Simulation summary

| Formula | Symmetry | Case | Method | Computed bandgap energy [eV] | measured |
|---|---|---|---|---|---|
| BaIn2O4 | Fd-3m | at 4.5 GPa | DSH | 4.47 | BaIn2O4 (monoclinic, P21/c) at ambient pressure: band gap = 2.8 eV (powder, diffuse reflectance) |
| ordered Sr<sub>5</sub>Mg<sub>0.5</sub>Cd<sub>0.5</sub> | I4/mmm, tetragonal | - | PBEsol+U+SOC | 0.00 | - |